cubic LaAlO3, 12 GPa; GW (G0W0 from PBE); calculated energy band gap 4.93 eV; vs expt.: LaAlO3 (R-3c) at ambient pressure: band gap 5.6 eV (single crystal, optical measurement)
GaBP2 (I2_12_12_1); PBE+D3(BJ); orientationally averaged effective hole mass (harmonic average) 0.330 m_e
Cu2PF (R-3m); PW91; average DOS within approximately ±0.2 eV of the Fermi level 0.319 states/eV per atom; average band velocity magnitude at EF 5.809 10⁵ m/s
Fe3PtNi8 intermetallic (Pmmm), -3% (100) biaxial strain; PET-OMat-S (machine-learned potential); strain energy per atom 17.20 meV per atom; mean biaxial stress (tension positive) -8.200 GPa
rock-salt TaC (Fm-3m); PBE (remark: without LO-TO splitting); highest phonon wavenumber at q = 0 (without LO–TO splitting) 543 cm⁻¹
HfTiMoN3 (hafnium titanium molybdenum nitride) (P3m1); PBEsol; mean atomic volume 10.2 Å^3/atom
wurtzite CuCl, [11-20] axis strained uniaxially by -2%; SevenNet-l3i5+D3(BJ) (machine-learned potential); strain energy per atom 0.495 meV per atom; uniaxial normal stress (compression negative) -0.414 GPa
CaTeO3 (P2_1/m); PBEsol; calculated Eg^dir 2.827 eV
Hg2SeTe (R3m); Stillinger-Weber (force field); mean atomic volume 30.8 Å^3/atom
HfSi2O6 (C222), 12 GPa; PET-OMat-S (machine-learned potential); mean atomic volume 15.0 Å^3/atom
Hg2ZnS2Se (Imm2); vdW-DF-cx; mean atomic volume 25.3 Å^3/atom
Ti2CoCu (P21/m); r2SCAN; average DOS within approximately ±0.2 eV of the Fermi level 0.988 states/eV per atom